{"compound": "Al2InSb3", "space_group": "#156", "system": "P = 4.5 GPa", "method": "LDA", "V/N [Å3/atom]": 28}
{"compound": "AlInPAs", "space_group": "#25", "system": "with the lattice vectors of InGaPAs", "method": "GGA-PBEsol", "lowest ω_opt(Γ) (< 0 if imaginary) [1/cm]": 76.49}
{"compound": "diarsenic tritelluride", "space_group": "#12", "system": "+1.6% uniaxial deformation along [100], cell otherwise fixed", "method": "PBE+D3(BJ)", "remark": "without LO-TO splitting", "highest phonon wavenumber at q = 0 (without LO–TO splitting) [1/cm]": 192, "experimental value": "unstrained As2Te3 (alpha, monoclinic, C2/m): highest zone-centre phonon 200 cm⁻¹ (powder, 300 K, Raman spectroscopy)"}
{"compound": "In2SeS", "system": "nanosheet, uniaxial ε = +1.2% along the shortest lattice translation", "method": "GGA-PBE", "lateral strain ε_lat (in-plane) [%]": -0.339}
{"compound": "Li3AgH8N4", "space_group": "#82", "system": "+3% (001) biaxial strain", "method": "revTPSS", "effective mass of electrons [m₀]": 0.50}
{"compound": "Hg4SSe3", "space_group": "P3m1", "system": "on the lattice of Cd4SSe3", "method": "r²SCAN", "lowest ω_opt(Γ) (< 0 if imaginary) [1/cm]": 15.14}
{"compound": "Zn3SeTe2", "space_group": "#36", "system": "+3% (001) biaxial strain", "method": "PBE+D3", "elastic strain energy [meV atom⁻¹]": 14.91, "average in-plane stress (tensile positive) [GPa]": 2.747}
{"compound": "RhSi", "space_group": "P21/c", "system": "-2.25% biaxial strain in the (001) plane, other dimensions held", "method": "PET-OMAD-S (machine-learned potential)", "elastic strain energy [meV atom⁻¹]": 24.07, "average in-plane stress (tensile positive) [GPa]": -14.01}
{"compound": "B2 NiAl", "space_group": "Pm-3m", "system": "+1% biaxial strain in the (001) plane", "method": "r²SCAN", "remark": "without LO-TO splitting", "highest phonon wavenumber at q = 0 (without LO–TO splitting) [1/cm]": 309}
{"compound": "Bi2CuLiS6", "space_group": "#146", "system": "+1.2% (0001) biaxial strain", "method": "revPBE", "mean density of states in a window of roughly ±0.2 eV centred on EF [states/eV per atom]": 0.671}
{"compound": "titanium orthosilicate", "space_group": "#65", "method": "GGA-PBEsol", "effective mass of electrons [m₀]": 0.82}
{"compound": "8H-carborundum", "space_group": "#186", "system": "[0001] axis strained uniaxially by -3%", "method": "r²SCAN", "V/N [Å3/atom]": 10, "experimental value": "unstrained SiC (8-layer polytype, P63mc): volume 10.34 Å³/atom (diffraction)"}
{"compound": "Ge2BiSbSe5", "space_group": "#160", "method": "vdW-DF-cx", "enthalpy of formation [eV atom⁻¹]": -0.3}
{"compound": "barium iron tantalate", "space_group": "#123", "system": "-3% biaxial (001) strain at constant perpendicular cell length", "method": "vdW-DF-cx", "remark": "not the ground state", "mean density of states in a window of roughly ±0.2 eV centred on EF [states/eV per atom]": 0.222, "spin polarization near the Fermi level [%]": -51.76, "largest atomic spin magnetic moment [μ_B]": 3.170}
{"compound": "AlSc4N5", "space_group": "#71", "method": "GGA-PBEsol", "remark": "doubtful: the gap is so narrow that the bands may be crossed or inverted", "calculated E_gap [eV]": 0.1}
{"compound": "plumbous oxide", "system": "nanosheet, ΔL/L0 = +6% along the in-plane direction orthogonal to a shortest lattice vector, other dimensions clamped", "method": "MACE-MPA-0 (machine-learned potential)", "elastic strain energy [meV atom⁻¹]": 9.568, "σ2D (uniaxial, tensile positive) [N/m]": 1.130}